DFT results

PBE run on niobium mononitride (NbN) [I41md], (110) slab, d_slab = 6.2 Å finished: E_vac − E_VBM = 2.9 eV
PBEsol run on phenacite-type germanium(IV) nitride, (0001) slab, d_slab = 7.7 Å finished: E_vac − E_VBM = 6.0 eV
HSE06 run on PtSnSe4 [P2/c], 2D sheet, N = 2 layers finished: E_vac − E_VBM = 6.2 eV
HSE06 run on CaSrH4, film, in (010) orientation,, film thickness ~14 Å, plane indexed on the ordered lattice, F replacing the outermost H atoms finished: E_vac − E_VBM = 4.4 eV
PBE run on indium(III) phosphide (InP), film, in (110) orientation,, about 8 Å thick, with nitrogen in place of the outermost phosphorus finished: E_vac − E_VBM = 4.8 eV
PBE run on SnGeO4 [I41md], (110) slab, d_slab = 9.2 Å finished: E_vac − E_VBM = 8.1 eV
LDA run on SnBaS2 [P21/c], (010) slab, d_slab = 17.8 Å finished: E_vac − E_VBM = 3.8 eV
PBE run on AlIn4As2Sb3 [R3m], (11-20) slab, d_slab = 4.5 Å finished: E_vac − E_VBM = 5.0 eV
PBEsol run on CsRbPtCl6 [F-43m], (110) surface, 14.7 Å film finished: E_vac − E_VBM = 6.8 eV
PBE run on In3PAsSb [Cm], (010) slab, d_slab = 6.6 Å finished: E_vac − E_VBM = 4.9 eV
SCAN run on titania (TiO2), film, in (001) orientation,, about 14 Å thick, with selenium in place of the outermost oxygen finished: E_vac − E_VBM = 7.0 eV
vdW-DF-C09 run on gallium(II) sulfide (GaS) [R-3m], 2D sheet, N = 3 layers finished: E_vac − E_VBM = 5.7 eV [measured: GaS (P63/mmc): ionisation energy = 6.5 eV (ultraviolet photoemission in ultrahigh vacuum)]
r²SCAN+D4 run on rhombohedral Bi2Te3 [R-3m], sheet, 1 layer finished: E_vac − E_VBM = 5.6 eV [measured: Bi2Te3 (R-3m): ionisation energy = 5.3 eV (photoemission threshold)]
LDA run on GeSb2SeTe3, 2D sheet (remark: doubtful) finished: E_vac − E_VBM = 5.2 eV
PBEsol run on Ge3Si [P3m1], (11-20) slab, slab thickness 9.9 Å, H-passivated finished: E_vac − E_VBM = 4.5 eV
r2SCAN run on Ti2ZrHfO8 [Imm2], (100) slab, d_slab = 10.1 Å finished: E_vac − E_VBM = 7.4 eV